Calculated properties

| crystal | symmetry | measured | method | cell volume per atom [A^3/atom] |
|---|---|---|---|---|
| LaPtSn | P-6m2 | LaPtSn (Pnma): volume = 23.63 Å³/atom (diffraction) | DFT (PBEsol) | 24.0 |